{"formula": "HfZrTiSiO8", "sg": "P2", "case": "+2% biaxial strain in the (100) plane", "xc": "HSE", "calculated minimum direct band gap [eV]": 4.228}
{"formula": "γ-triphosphorus pentanitride", "sg": "Imm2", "case": "+2.4% biaxial strain in the (001) plane", "xc": "PBE0@PBE", "calculated minimum direct band gap [eV]": 4.921}
{"formula": "CuScSi2O6", "sg": "C2/c", "xc": "LDA+U", "calculated minimum direct band gap [eV]": 3.334}
{"formula": "PbSnHfTiO6", "sg": "F-43m", "xc": "SCAN", "calculated minimum direct band gap [eV]": 2.451}
{"formula": "MoWS4", "sg": "P-6m2", "xc": "GGA-PBE", "calculated minimum direct band gap [eV]": 1.564, "experiment": "Mo0.5W0.5S2 (alloy, 2H, P63/mmc): smallest direct gap 1.94 eV (80 K, reflectance spectroscopy)"}
{"formula": "Zr3Si3N8", "sg": "R3", "xc": "LDA", "calculated minimum direct band gap [eV]": 2.372}
{"formula": "ordered Hf0.5Zr0.5S2", "sg": "P-3m1", "case": "+1.5% biaxial strain in the (0001) plane", "xc": "PBE+D3(BJ)", "calculated minimum direct band gap [eV]": 1.340}
{"formula": "anatase-type tin dioxide", "case": "-3% uniaxial strain along [110]", "xc": "GGA-PBE", "calculated minimum direct band gap [eV]": 1.798, "experiment": "unstrained SnO2 (tetragonal, P42/mnm): band gap 3.6 eV"}
{"formula": "V3GeTe5Se", "sg": "Fmm2", "xc": "PBE0", "calculated minimum direct band gap [eV]": 1.488}
{"formula": "ordered W0.5Mo0.5S1.5Se0.5", "sg": "Cm", "case": "+6.75% shear strain between [001] and [010]", "xc": "r²SCAN+D3(BJ)", "calculated minimum direct band gap [eV]": 1.704}
{"formula": "BaSr2TiWO8", "sg": "R3m", "xc": "HSE", "calculated minimum direct band gap [eV]": 4.936}
{"formula": "HfPtSe4", "sg": "P2/m", "case": "+0.5% uniaxial strain along [001]", "xc": "PBE+D3(BJ)", "remark": "doubtful: the gap is so narrow that the bands may be crossed or inverted", "calculated minimum direct band gap [eV]": 0.568}
{"formula": "ordered Ba0.5Ca0.5TiO3", "sg": "Cm", "case": "on the lattice of BaSrTi2O6", "xc": "GGA-PBEsol", "calculated minimum direct band gap [eV]": 2.514}
{"formula": "barium fluoride (BaF2)", "sg": "Fm-3m", "case": "on the lattice of SrF2", "xc": "GW (G0W0 from PBE)", "calculated minimum direct band gap [eV]": 10.45, "experiment": "unstrained BaF2 (fluorite, Fm-3m): smallest direct gap 11.0 eV (single crystal, Γ15-Γ1 interband transition, above exciton peak, reflection spectra)"}
{"formula": "ordered Sn0.5Ge0.5Se0.125Te0.875", "sg": "Cm", "case": "-1.5% biaxial strain in the (100) plane", "xc": "HSE06@PBE", "calculated minimum direct band gap [eV]": 0.535}
{"formula": "Ga3PAsSb", "sg": "Imm2", "xc": "HSE03", "calculated minimum direct band gap [eV]": 0.729}
{"formula": "GeBi4Te7", "sg": "P-3m1", "xc": "revPBE", "calculated minimum direct band gap [eV]": 0.457, "experiment": "band gap 0.21 eV (powder, temperature dependence of resistivity in the intrinsic region)"}
{"formula": "In3P2As", "sg": "P3m1", "xc": "PBE0@PBE", "calculated minimum direct band gap [eV]": 1.739}
{"formula": "rock-salt indium nitride", "sg": "Fm-3m", "case": "+0.8% uniaxial strain along [001]", "xc": "rSCAN", "calculated minimum direct band gap [eV]": 1.217, "experiment": "unstrained InN (wurtzite, P63mc): band gap 0.7 eV (298 K, approximate)"}
{"formula": "yttrium aluminum nitride (YAl3N4)", "sg": "Pm-3m", "xc": "HSE", "calculated minimum direct band gap [eV]": 2.954}
{"formula": "GeSi3", "sg": "P-4m2", "xc": "HSEsol", "calculated minimum direct band gap [eV]": 1.143}
{"formula": "CHfSiO6", "sg": "P1", "case": "+3% biaxial strain in the (100) plane", "xc": "GW (G0W0 from PBE)", "calculated minimum direct band gap [eV]": 7.192}
{"formula": "indium gallium phosphide (In2GaP3)", "sg": "P3m1", "xc": "SCAN", "calculated minimum direct band gap [eV]": 0.717}
{"formula": "ordered WS0.75Se1.25", "sg": "Pm", "case": "+2.4% shear strain between [010] and [001]", "xc": "r²SCAN+rVV10", "calculated minimum direct band gap [eV]": 1.304}
{"formula": "LiPbLaHf3O9", "sg": "P3m1", "xc": "SCAN", "calculated minimum direct band gap [eV]": 4.208}
{"formula": "CdO", "sg": "Fm-3m", "xc": "r²SCAN", "remark": "doubtful: the gap is so narrow that the bands may be crossed or inverted", "calculated minimum direct band gap [eV]": 1.328, "experiment": "smallest direct gap 2.22 eV (polycrystal, optical, degenerate n-type, annealed at 800 C, Burstein-shifted, photocurrent spectroscopy)"}
{"formula": "Cs2PbGeI6", "sg": "P4/mmm", "case": "at 1.5 GPa", "xc": "HSE", "calculated minimum direct band gap [eV]": 1.167}
{"formula": "zinc telluride (ZnTe)", "sg": "F-43m", "case": "+0.5% biaxial strain in the (110) plane", "xc": "GLLB-SC", "calculated minimum direct band gap [eV]": 2.013, "experiment": "unstrained ZnTe (zinc blende, F-43m): band gap 2.25 eV"}
{"formula": "ScNbO4", "sg": "Cmmm", "case": "+3.6% shear strain between [100] and [001]", "xc": "GW (G0W0 from LDA)", "calculated minimum direct band gap [eV]": 3.640, "experiment": "unstrained ScNbO4 (monoclinic wolframite-type, P2/c): band gap 4.8 eV (powder, UV-vis diffuse reflectance)"}
{"formula": "2H-WS2", "sg": "P63/mmc", "xc": "rVV10", "calculated minimum direct band gap [eV]": 1.694, "experiment": "smallest direct gap 2.0 eV (300 K, A exciton transition energy, exciton binding not added)"}
{"formula": "β-germanium nitride", "xc": "TPSS", "calculated minimum direct band gap [eV]": 1.885}
{"formula": "WMo3S4Se4", "sg": "P3m1", "case": "+1.2% biaxial strain in the (0001) plane", "xc": "PBE+D3(BJ)", "calculated minimum direct band gap [eV]": 1.196}